Simulation summary

revPBE run on Ga4AlP5 (space group Imm2), (100) surface, 3.9 Å film (remark: doubtful: it includes the strain energy of another functional's geometry) finished: surface formation energy = 0.52 J/m^2
DFT (LDA) run on trigonal Si6CGe5 (space group P3m1) finished: electronic density of states near the Fermi level (within about 0.4 eV) = 0.085 states/eV per atom
DFT-PBEsol run on hexagonal molybdenum phosphide (space group P-6m2), (11-20) surface plane, 4.8 Å thick film finished: work function φ = 4.79 eV
DFT-PBEsol run on Ge8S2Te5Se, atomically thin sheet (remark: doubtful) finished: electron affinity = 3.53 eV
DFT-PBE run on cobalt, (0001)-cut slab, thickness ≈ 10 Å, Cu substituted for the outermost Co finished: magnetic moment = 0.96 μB/atom
DFT-PBE run on Sb4Se3Te3 (space group C2/m) finished: cell volume per atom = 31.9 Å³ per atom
PET-OMat-S (machine-learned potential) run on TiNbMn4 (space group P63mc) finished: second-order elastic constant C44 = 49.99 GPa, maximum zone-centre vibrational frequency of the computational cell = 334.8 cm-1
DFT-r2SCAN run on trigonal ZrV2N3 (space group P-3m1), (10-10) surface plane, 5.2 Å thick film finished: electronic density of states near the Fermi level (within about 0.2 eV) = 0.448 states/eV per atom
LAK run on 12R-PbI2 (space group R-3m), sheet, 3 layers finished: calculated band-gap energy = 2.90 eV; vs expt.: PbI2 (P63mc): optical gap 2.58 eV (nanostructure, 3 layers, 3 nm, 4 K, exciton photoluminescence peak wavelength)
SCAN run on rhombohedral Co3NiSi4 (space group R3), Al dopant on a Si site (next to 6 Co, 1 Ni and 6 Si), dopant: Al, 12.5% finished: electronic density of states near the Fermi level (within about 0.4 eV) = 0.277 states/eV per atom
DFT-PBE run on NaLiZrMoO6 (space group R3) finished: maximum zone-centre vibrational frequency of the computational cell = 847.6 cm-1, energy of mixing ΔE_mix (reference states: Li2ZrMoO6 and Na2ZrMoO6, both in space group R3) = 14.28 meV/atom
MACE-MPA-0 (machine-learned potential) run on arsenopyrite-type RuSbS, (001) surface plane, 8.6 Å thick film finished: surface formation energy = 0.96 J/m^2
AM05 run on Fe2Co2PtNi7 (space group Pmm2) finished: electronic density of states near the Fermi level (within about 0.4 eV) = 1.032 states/eV per atom, spin polarization near EF = -54.17 %, largest local spin magnetic moment μ_spin = 2.844 μ_B
DFT-PBEsol run on orthorhombic tungsten diphosphide (space group Cmc21), (010) surface plane, 22.4 Å thick film (remark: doubtful: it includes the strain energy of another functional's geometry) finished: surface formation energy = 1.70 J/m^2
DFT-PBE run on rhombohedral Hf4WC5 (space group R-3m), neutral vacant C site (site 2 of 3), 30-atom supercell, referenced to the pure elements (remark: doubtful: it includes the strain energy of another functional's geometry) finished: formation energy E_f = 1.44 eV
DFT-PBEsol run on InGa5Se3S3, sheet (remark: doubtful) finished: VBM depth below vacuum = 5.96 eV